DFT results

monoclinic Bi3FeMo2O12 (on the r2SCAN+D4 structure) was studied in HSE (remark: on the structure from r²SCAN+D4, of the electrons alone, at long wavelengths), where its n equals 2.27 and its birefringence Δn equals 0.0962.
zinc-blende ZnS (F-43m) was studied in B3LYP (remark: of the electrons alone, at long wavelengths), where its n equals 2.28 and its birefringence Δn equals 0.000. When it is measured, the refractive index is 2.35 (sphalerite, at 589 nm). When ZnS (wurtzite, P63mc) is measured, the size of the birefringence is 0.004 (single crystal, at 1400 nm).
Within B3LYP, rutile MgF2 (remark: of the electrons alone, at long wavelengths) is found to have a n of 1.38 and a birefringence Δn of 0.0126. In the lab, MgF2 (P42/mnm) shows a refractive index of 1.38 (at 500 nm) and a size of the birefringence of 0.012 (single crystal, at 589.3 nm).
zinc-blende AlAs (F-43m) was studied in HSE06+D3 (remark: of the electrons alone, at long wavelengths), where its n equals 2.84 and its birefringence Δn equals 0.000. Experiment gives it a refractive index of 2.98 (at 870 nm).
Within r²SCAN, double perovskite La2MgTiO6 (on the r2SCAN+rVV10 structure) (remark: of the electrons alone, at long wavelengths) is found to have a n of 2.20 and a birefringence Δn of 0.0323.
Within B3LYP, MgGa2S4 (C2/c) (remark: of the electrons alone, at long wavelengths) is found to have a n of 2.22 and a birefringence Δn of 0.100.
trirutile MgTa2O6 was studied in GGA-PBE (remark: of the electrons alone, at long wavelengths), where its n equals 2.25 and its birefringence Δn equals 0.101. As measured, it has a refractive index of 2.07 (in the basal plane, direct focusing in a polarizing microscope).
Within revPBE, B1 RbCl (remark: of the electrons alone, at long wavelengths) is found to have a n of 1.47 and a birefringence Δn of 0.000. Experimentally, RbCl (Fm-3m) has a refractive index of 1.465 (at 10000 nm).
PbO (P4/nmm) was studied in B3LYP (remark: it relaxed far from the starting structure; of the electrons alone, at long wavelengths), where its n equals 1.96 and its birefringence Δn equals 0.221. As measured, it has a refractive index of 2.66 (litharge, at 589 nm, single listed value) and a size of the birefringence of 0.13 (litharge, at 671 nm, ordinary minus extraordinary index, Li light).
CaGa2O4 (Pna2_1) was studied in HSE06+D3 (remark: of the electrons alone, at long wavelengths), where its n equals 1.77 and its birefringence Δn equals 0.0414. In the lab, CaGa2O4 (phase not stated) shows a refractive index of 1.751 (at 589 nm, least principal value).
fluorite-type SrCl2 (Fm-3m) (on the r2SCAN+rVV10 structure) was studied in r²SCAN+rVV10 with independent particles and G0W0's gap, at 589 nm, where its n equals 1.64 and its birefringence Δn equals 0.000. Experimentally, it has a refractive index of 1.65 (at 589 nm).
Within r²SCAN+rVV10 with independent particles and G0W0's gap, at long wavelengths, B2 TlBr (on the r2SCAN+rVV10 structure) is found to have a n of 2.29 and a birefringence Δn of 0.000. When it is measured, the refractive index is 2.418 (at 589 nm).